First-principles data

Crystal, Space group, Case, Theory, Remark, Average volume per atom [A^3/atom], experiment
trigonal SrCoInO₆, P-31c, -, r²SCAN, -, 14.0, -
tetragonal Ti₈Ir₃Ag, P4/mmm, -, LDA, -, 15.0, -
trigonal HfSnSe₄, P-3m1, +1% biaxial strain in the (0001) plane, r2SCAN+D3(BJ), -, 26.1, -
cubic Na₃CaYTe₄, P-43m, -, optB88-vdW, -, 38.2, -
MoIrNi, P21/m, -, SevenNet-l3i5 (machine-learned potential), doubtful: it relaxed to a cell whose proportions differ from the given one's by over 8%, 13.6, -
cubic bismuth monotelluride, F-43m, -, PET-MAD-S 1.6 (machine-learned potential), -, 47.5, BiTe (P-3m1): volume 33.94 Å³/atom (diffraction)
monoclinic FeCo₄Ni₈, C2/m, at 8 GPa, CHGNet 0.3.0 (machine-learned potential), -, 10.4, -
orthorhombic AlGaS₂Te, Pmm2, -, r²SCAN, -, 25.8, -
L10 iron palladium, -, spins parallel, LDA, -, 12.8, -
La3Au2, I4/mmm, -, r²SCAN, -, 28.8, -
LiCu2SbSe4, I-42m, -, GGA-PBEsol, -, 23.1, -
monoclinic P₂OS₂, C2/m, -, MACE-MPA-0+D3(BJ) (machine-learned potential), -, 18.3, -
monoclinic Y₃Ga₂SnGe, Cm, -, LDA, -, 22.1, -
AgZnPS2O2, C2, -, MACE-MPA-0 (machine-learned potential), -, 18.4, -
monoclinic IrCo₃, C2/m, -, GGA-PBEsol, -, 11.4, -
orthorhombic SrLaCd₂Si₂, Pmma, -, SevenNet-l3i5 (machine-learned potential), -, 25.7, -
rhombohedral Rb₃TaSeTe₃, R3m, -, PET-OMat-S (machine-learned potential), -, 43.9, -
tetragonal W₃Pd₂, I4/mmm, +1% biaxial strain in the (110) plane, PET-OMAD-S (machine-learned potential), -, 15.1, -
monoclinic Mn₃Cu₂IrSi₆, C2/m, -, r2SCAN+rVV10, -, 11.4, -
Nb2Rh2GaBi, I-42d, -, r²SCAN, -, 19.2, -
rhombohedral ordered CuIn₀.₅Ga₀.₅O₂, R-3m, -, HSE, -, 12.3, -
orthorhombic indium tungstate, Pbcn, +1.5% biaxial strain in the (001) plane, r²SCAN, -, 19.1, unstrained In2W3O12 (Pbcn): volume 18.38 Å³/atom (diffraction)
orthorhombic Pb₂Sc₂O₅, Pbam, at 6 GPa, r²SCAN, -, 14.1, -
ZrVO4, P2/c, spins alternating (001) planes, r²SCAN, -, 10.4, -
PdNiSn2, P21/m, at 6 GPa, PET-OMAD-S (machine-learned potential), -, 16.7, -
monoclinic Na₂LiCa₆N₃Se₃, C2/m, +1.5% biaxial strain in the (100) plane, GGA-PBEsol, -, 19.9, -
rhombohedral CrGaB₂O₆, R-3, spins parallel, LDA, -, 8.3, -
Fe3CoPd2, C2/m, -, GGA-PBEsol, -, 12.4, -
tetragonal TaTi₅Co₂, P-4m2, -, PET-OMat-S (machine-learned potential), -, 15.1, -
tetragonal Cu₂GeP₂, I-42d, -, r²SCAN, -, 16.3, -
hexagonal Cu₃Al, P6₃/mmc, -2.25% biaxial strain in the (10-10) plane, EAM (force field), -, 11.4, -
orthorhombic Ga₇N₃As₃Sb, Imm2, -, PET-OMAD-S (machine-learned potential), -, 17.8, -